r2SCAN+D4 run on orthorhombic AlOI (space group #59) (remark: without LO-TO splitting) finished: maximum zone-center phonon frequency (no LO-TO splitting) = 717 1/cm
DFT (r2SCAN) run on NaLi4 (space group I4/m) finished: cell volume per atom = 24.3 A^3/atom
r2SCAN+rVV10 run on CsCl-type CsF (space group #221) finished: min. optical phonon freq. = 106 1/cm, wavenumber span over which the real part of the dielectric function ε_1 is negative, within 30 to 330 cm⁻¹ = 132 1/cm
Boltzmann equation in PET-MAD, on a structure that the potential relaxed and DFT didn't run on orthorhombic ordered RbSb₀.₅P₀.₅ (space group #19), temperature: 300 finished: average lattice thermal conductivity at room temperature from the Boltzmann transport equation with a machine-learned potential = 0.56 W/m·K, lattice thermal conductivity along the most conductive direction at room temperature from the Boltzmann transport equation with a machine-learned potential = 0.70 W/m·K, smallest eigenvalue of κ_lat (ML potential, phonon BTE, T = 300 K) = 0.45 W/m·K, max-to-min anisotropy ratio of the phonon thermal conductivity at room temperature from BTE calculations with a machine-learned force field = 1.58, mean lattice contribution to the thermal conductivity at room temperature with all elements monoisotopic (Boltzmann equation, machine-learnt potential) = 0.56 W/m·K, average phonon linewidth as a percentage of frequency at room temperature from a BTE calculation with a machine learning potential (MLP) = 3.6 %
DFT (r2SCAN) run on orthorhombic ZrB (space group #63) finished: cell volume per atom = 13.5 A^3/atom
DFT-PBEsol run on tetragonal CsRh₂As₂ (space group #139) finished: enthalpy of formation = -0.62 eV per atom
DFT (r2SCAN) run on orthorhombic LiTlSe (space group #62) finished: enthalpy of formation = -0.89 eV per atom
rev-vdW-DF2 run on MgZnCl4 (space group I-4) finished: cell volume per atom = 25.9 A^3/atom
DFT-PBEsol run on cubic TaRu₃C (space group #221), (100) facet, another termination finished: γ_surf = 2.24 J m-2
r2SCAN+rVV10 run on tetragonal Zr₂Ir (space group #140) finished: magnetic moment = 0.00 Bohr magnetons per atom
DFT (r2SCAN) run on orthorhombic InHCl₂ (space group #71) finished: enthalpy of formation = -0.85 eV per atom
hybrid DFT (HSE06) run on cubic InBr (space group #225) finished: calculated band-gap energy = 1.64 eV; vs measured: InBr (Cmcm): band gap 2.13 eV (an indirect exciton gap, at 2 K, by wavelength-modulated absorption, on a single crystal)